DFT results

Q: What does revPBE give for TiAu$_3$ intermetallic (I4/mmm, #139)?
A: The N(E) within ~0.2 eV of E$_F$ is 0.808 states/eV per atom, the Fermi velocity averaged over the Fermi surface is 3.383 10⁵ m/s and the maximum local spin moment is 0.026 μ_B.

Task: estimate the DFT (r2SCAN) result for the (100) facet of Ti$_5$MoN$_6$ (titanium molybdenum nitride) (C2/m, #12) (4.5 Å slab).
Answer: N(E) within ~0.2 eV of E$_F$ 0.694 states/eV per atom

Q: What does DFT-LDA give for gold monoselenide(010) (C2/m, #12) (5.6 Å slab)?
A: The N(E) within ~0.2 eV of E$_F$ is 0.482 states/eV per atom.

Task: estimate the r2SCAN+rVV10 result for a (110)-cut slab of RuNiSi$_2$ (ruthenium nickel silicide) (thickness of about 8 Å, with substitution of the outermost Ru by Ir).
Answer: N(E) within ~0.2 eV of E$_F$ 0.457 states/eV per atom

Task: estimate the DFT (PBE) result for L12 Fe$_3$Ni(111) (10.0 Å slab).
Answer: N(E) within ~0.2 eV of E$_F$ 1.246 states/eV per atom, spin polarization around the Fermi energy -16.71 % and maximum local spin moment 2.618 μ_B

Q: What does DFT-LDA give for B2 cerium monotelluride?
A: The N(E) within ~0.2 eV of E$_F$ is 4.115 states/eV per atom, the Fermi velocity averaged over the Fermi surface is 1.013 10⁵ m/s, the spin polarization around the Fermi energy is 75.14 % and the maximum local spin moment is 0.964 μ_B.
In experiments on CeTe (Fm-3m), the ordered moment is 0.3 μB (for Ce, at a low temperature).

Q: What does DFT (PBEsol) give for the (010) surface of HfZr2N3 (Immm) (6.8 Å film)?
A: The N(E) within ~0.2 eV of E$_F$ is 0.334 states/eV per atom.

Q: What does DFT (PBEsol) give for a (0001)-cut slab of Ni$_2$In$_3$ intermetallic (~10 Å thick)?
A: The N(E) within ~0.2 eV of E$_F$ is 0.450 states/eV per atom.

Q: What does DFT-LDA give for MnP (Pnma)?
A: The N(E) within ~0.2 eV of E$_F$ is 0.546 states/eV per atom, the spin polarization around the Fermi energy is -37.83 % and the maximum local spin moment is 1.470 μ_B.
Measurements on it find an ordered moment of 1.3 μB (for Mn).

Q: What does DFT (r2SCAN) give for NaCl-type yttrium antimonide(110) (8.7 Å slab)?
A: The N(E) within ~0.2 eV of E$_F$ is 0.154 states/eV per atom.

Q: What does PBE+D3(BJ) give for an ultrathin sheet of SnMoS$_2$Se$_2$ (Pm, #6) (1 ML)?
A: The N(E) within ~0.2 eV of E$_F$ is 0.369 states/eV per atom.

Task: estimate the DFT (PBE) result for orthorhombic nickel germanide(100) (5.3 Å slab).
Answer: N(E) within ~0.2 eV of E$_F$ 0.685 states/eV per atom

Q: What does DFT (PBEsol) give for the (10-10) surface of SiC (P63/mmc) (7.5 Å film)?
A: The N(E) within ~0.2 eV of E$_F$ is 0.428 states/eV per atom.

Task: estimate the DFT (PBEsol) result for orthorhombic PtSi (Pnma).
Answer: N(E) within ~0.2 eV of E$_F$ 0.223 states/eV per atom

Task: estimate the DFT (PBEsol) result for the (11-20) surface of 1H-CaAlSi (P-6m2) (4.2 Å film).
Answer: N(E) within ~0.2 eV of E$_F$ 1.051 states/eV per atom

Task: estimate the DFT-LDA result for the (0001) surface of AuAg3 (P63/mmc) (4.7 Å film) (remark: doubtful).
Answer: N(E) within ~0.2 eV of E$_F$ 0.255 states/eV per atom

Task: estimate the revPBE result for fcc silver.
Answer: N(E) within ~0.2 eV of E$_F$ 0.281 states/eV per atom and Fermi velocity averaged over the Fermi surface 13.79 10⁵ m/s

Task: estimate the DFT (PBE) result for hcp copper(0001) (P6$_3$/mmc, #194) (6.4 Å slab).
Answer: N(E) within ~0.2 eV of E$_F$ 0.355 states/eV per atom

Q: What does r2SCAN+rVV10 give for ordered W$_{0.5}$Mo$_{0.5}$(010) (Cmmm, #65) (9.0 Å slab)?
A: The N(E) within ~0.2 eV of E$_F$ is 0.725 states/eV per atom.

Q: What does rev-vdW-DF2 give for a sheet of Hf2SSe2Te (Pm) (1 layer) (remark: doubtful)?
A: The N(E) within ~0.2 eV of E$_F$ is 0.090 states/eV per atom.

Q: What does DFT (r2SCAN) give for L12 scandium trialuminide?
A: The N(E) within ~0.2 eV of E$_F$ is 0.296 states/eV per atom and the Fermi velocity averaged over the Fermi surface is 7.933 10⁵ m/s.

Q: What does AM05 give for the (110) surface of WNi (P4/mmm) (7.5 Å film)?
A: The N(E) within ~0.2 eV of E$_F$ is 0.934 states/eV per atom.

Q: What does DFT-LDA give for a (10-10) film of Ti (about 13 Å thick)?
A: The N(E) within ~0.2 eV of E$_F$ is 1.277 states/eV per atom.

Task: estimate the SCAN result for the (100) facet of ZrPtGe$_2$ (zirconium platinum germanide) (Pmn2$_1$, #31) (8.2 Å slab).
Answer: N(E) within ~0.2 eV of E$_F$ 0.468 states/eV per atom

Task: estimate the DFT-LDA result for the (0001) surface of Cu2Al3 (P-3m1) (15.0 Å film) (remark: doubtful).
Answer: N(E) within ~0.2 eV of E$_F$ 0.306 states/eV per atom

Task: estimate the r2SCAN+SOC result for ordered Ni$_2$Ge$_{0.5}$Si$_{0.5}$(100) (Pmn2$_1$, #31) (5.6 Å slab).
Answer: N(E) within ~0.2 eV of E$_F$ 0.609 states/eV per atom

Task: estimate the DFT-LDA result for the (010) facet of RbCuBr$_3$ (rubidium copper bromide) (Pbcn, #60) (6.1 Å slab) (remark: not the ground state).
Answer: N(E) within ~0.2 eV of E$_F$ 0.862 states/eV per atom and maximum local spin moment 0.000 μ_B

Q: What does PW91 give for the (111) facet of MgZr$_3$ intermetallic (Pm-3m, #221) (5.1 Å slab)?
A: The N(E) within ~0.2 eV of E$_F$ is 1.543 states/eV per atom.

Task: estimate the DFT (PBE) result for rock-salt titanium nitride(110) (5.9 Å slab).
Answer: N(E) within ~0.2 eV of E$_F$ 0.518 states/eV per atom

Task: estimate the DFT (PBE) result for LiMg$_2$ intermetallic (P-3m1, #164).
Answer: N(E) within ~0.2 eV of E$_F$ 0.432 states/eV per atom

Q: What does DFT (PBEsol) give for the (10-10) surface of LuTe (P63/mmc) (10.4 Å film)?
A: The N(E) within ~0.2 eV of E$_F$ is 0.557 states/eV per atom.

Task: estimate the DFT (PBEsol) result for a (010)-cut slab of nickel monosilicide (thickness of about 8 Å, with substitution of the outermost Ni by Pt).
Answer: N(E) within ~0.2 eV of E$_F$ 0.218 states/eV per atom